DFT results

r2SCAN run on Nb3TaN4 (space group Cmm2) finished: N(E) within ~0.2 eV of E_F = 0.062 states/eV per atom
PET-OMat-S (machine-learned potential) run on omega-phase Zr finished: cell volume per atom = 23.2 Å3/atom [observed: Zr (Im-3m): volume 23.72 Å³/atom (diffraction)]
PBEsol run on In4Sb3P (space group Cm) finished: compression modulus = 46 GPa
HSE06 run on GaSc3O (space group Pmmm) (remark: doubtful: it includes the strain energy of another functional's geometry) finished: total energy with respect to the Pm-3m structure = 66.93 meV per atom